{"compound": "orthorhombic AlB2P3", "space_group": "#63", "system": "at a pressure of 4 GPa", "method": "rev-vdW-DF2", "calculated band gap [eV]": 0.00}
{"compound": "WMoS3Se", "space_group": "P3m1", "system": "at 3 GPa", "method": "GLLB-SC", "calculated band gap [eV]": 0.92}
{"compound": "In2GaAlN4", "space_group": "Cm", "method": "HSE06@PBE", "calculated band gap [eV]": 1.80}
{"compound": "trigonal GaAl2As3", "space_group": "#156", "method": "GW (G0W0@LDA)", "calculated band gap [eV]": 1.63}
{"compound": "alpha-silicon nitride", "system": "-1% isotropic strain within the (0001) plane", "method": "HSE06@PBE", "calculated band gap [eV]": 6.29, "experiment": "unstrained Si3N4 (P31c): optical gap 5.6 eV (powder, diffuse reflectance edge)"}
{"compound": "TaNb2N3", "space_group": "P-3m1", "system": "at 2.5 GPa", "method": "r2SCAN", "calculated band gap [eV]": 0.00}
{"compound": "orthorhombic AlPb2TaO6", "space_group": "#25", "method": "PBE", "calculated band gap [eV]": 1.59}
{"compound": "monoclinic In2GaAlS5O", "space_group": "#8", "system": "-3.6% strain applied along the [010] axis", "method": "optB88-vdW", "calculated band gap [eV]": 0.41}